r2SCAN meta-GGA predicts that Au3AgZn4 (space group R-3m) (at 20 GPa) has a near-Fermi-level density of states (DOS, window half-width ≈ 0.2 eV) of 0.213 states/eV per atom.

DFT (PBEsol) gives NbMoCuAl3 (space group R3m) a near-Fermi-level density of states (DOS, window half-width ≈ 0.2 eV) of 0.315 states/eV per atom, a VRH shear modulus G of 120.1 GPa, a Young's modulus (Voigt–Reuss–Hill average) of 291.9 GPa, a single-crystal elastic constant C11 of 320.4 GPa, a single-crystal elastic constant C12 of 84.45 GPa and a single-crystal elastic constant C13 of 89.72 GPa.

HSE06+D3(BJ) predicts that Hf2PSe2 (space group R-3m) has a near-Fermi-level density of states (DOS, window half-width ≈ 0.2 eV) of 0.239 states/eV per atom.

HSE06 hybrid DFT predicts that SrTi2C2 (space group I4/mmm) (lattice fixed to that of SrMn2C2) has a near-Fermi-level density of states (DOS, window half-width ≈ 0.2 eV) of 0.308 states/eV per atom.

MS-B86bl gives ZrPt2SSe5 (space group P3m1) (ε = +2.25% along [0001], all other strain components zero) a near-Fermi-level density of states (DOS, window half-width ≈ 0.2 eV) of 0.101 states/eV per atom.

DFT (PBEsol) predicts that Sc3RhAl3Sn2 (space group P-62m) has a near-Fermi-level density of states (DOS, window half-width ≈ 0.2 eV) of 0.330 states/eV per atom, a VRH shear modulus G of 61.73 GPa, a Young's modulus (Voigt–Reuss–Hill average) of 152.2 GPa, a single-crystal elastic constant C11 of 158.7 GPa, a single-crystal elastic constant C12 of 54.52 GPa and a single-crystal elastic constant C13 of 64.31 GPa.

r²SCAN+SOC gives Au2Cu2SnSb (space group I4mm) (-1% equibiaxial strain in (001)) a near-Fermi-level density of states (DOS, window half-width ≈ 0.2 eV) of 0.303 states/eV per atom.

LDA+SOC predicts that Ca2CdSnN (space group P4/mmm) has a near-Fermi-level density of states (DOS, window half-width ≈ 0.2 eV) of 0.544 states/eV per atom.

r2SCAN meta-GGA gives β-ErH2 (space group Fm-3m) (+2% biaxial strain in the (110) plane, other dimensions held) a near-Fermi-level density of states (DOS, window half-width ≈ 0.2 eV) of 0.834 states/eV per atom, an average electron speed at the Fermi level of 1.686 10⁵ m/s, a spin polarization P close to the Fermi level of -73.33 %, a largest on-site spin moment of 2.771 Bohr magnetons, a strain-induced change in total energy of -193.0 meV atom⁻¹ and a mean in-plane stress (negative in compression) of 4.290 GPa. Experimentally, unstrained ErH2 (Fm-3m) has an ordered moment of 2.75 μB (powder, for Er, 166Er Mössbauer hyperfine field).

r2SCAN meta-GGA gives Mn2CuGe (space group P4/mmm) a near-Fermi-level density of states (DOS, window half-width ≈ 0.2 eV) of 0.653 states/eV per atom, an average electron speed at the Fermi level of 3.598 10⁵ m/s, a spin polarization P close to the Fermi level of -39.82 % and a largest on-site spin moment of 3.294 Bohr magnetons.

HSE12 gives HfNbCu (space group P4/nmm) a near-Fermi-level density of states (DOS, window half-width ≈ 0.2 eV) of 0.583 states/eV per atom.

HSE12s gives TaGaAs (space group P4/nmm) a near-Fermi-level density of states (DOS, window half-width ≈ 0.2 eV) of 0.323 states/eV per atom.

HSE06 hybrid DFT predicts that CaPdCuZn (space group R3m) has a near-Fermi-level density of states (DOS, window half-width ≈ 0.2 eV) of 0.344 states/eV per atom and an average electron speed at the Fermi level of 9.386 10⁵ m/s.

DFT-LDA predicts that 3R-niobium diselenide (+1% equibiaxial strain in (0001)) has a near-Fermi-level density of states (DOS, window half-width ≈ 0.2 eV) of 0.904 states/eV per atom, an average electron speed at the Fermi level of 2.631 10⁵ m/s, a strain-induced change in total energy of 2.345 meV atom⁻¹ and a mean in-plane stress (negative in compression) of 1.863 GPa.

rVV10 gives NbMoTe4 (space group P-6m2) a near-Fermi-level density of states (DOS, window half-width ≈ 0.2 eV) of 0.581 states/eV per atom.

DFT-LDA predicts that Ca3Zn (space group Pm-3m) has a near-Fermi-level density of states (DOS, window half-width ≈ 0.2 eV) of 1.328 states/eV per atom.

AM05 predicts that In3GaP2Sb2 (space group R3m) ((0001) biaxial strain, ε∥ = +3.6%, ε⊥ = 0) has a near-Fermi-level density of states (DOS, window half-width ≈ 0.2 eV) of 0.045 states/eV per atom.

HSE03 predicts that ZrHfNbN3 (space group P3m1) has a near-Fermi-level density of states (DOS, window half-width ≈ 0.2 eV) of 0.289 states/eV per atom.

DFT (PBEsol) predicts that BaRh3B2 (space group P6/mmm) ((0001) biaxial strain, ε∥ = +2%, ε⊥ = 0) has a near-Fermi-level density of states (DOS, window half-width ≈ 0.2 eV) of 0.294 states/eV per atom, a strain-induced change in total energy of 14.85 meV atom⁻¹ and a mean in-plane stress (negative in compression) of 8.297 GPa.

HSEsol+SOC predicts that Lu2ZrInO (space group P4/mmm) (lattice fixed to that of Y2ZrInO) has a near-Fermi-level density of states (DOS, window half-width ≈ 0.2 eV) of 0.641 states/eV per atom.

r²SCAN+D3(BJ) predicts that ZrTi2Se6 (space group P-3m1) (-3.6% [1-100] uniaxial strain) has a near-Fermi-level density of states (DOS, window half-width ≈ 0.2 eV) of 0.186 states/eV per atom, a strain-induced change in total energy of 10.10 meV atom⁻¹ and a tension-positive uniaxial stress of -3.993 GPa.

HISS gives HfNi4Au (space group F-43m) a near-Fermi-level density of states (DOS, window half-width ≈ 0.2 eV) of 0.397 states/eV per atom, a VRH shear modulus G of 97.75 GPa, a Young's modulus (Voigt–Reuss–Hill average) of 254.1 GPa, a single-crystal elastic constant C11 of 327.5 GPa, a single-crystal elastic constant C12 of 153.4 GPa and a single-crystal elastic constant C44 of 105.6 GPa.

WC predicts that IrLiIn2 (space group Fm-3m) has a near-Fermi-level density of states (DOS, window half-width ≈ 0.2 eV) of 0.370 states/eV per atom and an average electron speed at the Fermi level of 8.838 10⁵ m/s.

DFT (PBEsol) predicts that OsCu5 (space group Cmmm) (lattice fixed to that of OsPt5) has a near-Fermi-level density of states (DOS, window half-width ≈ 0.2 eV) of 0.933 states/eV per atom.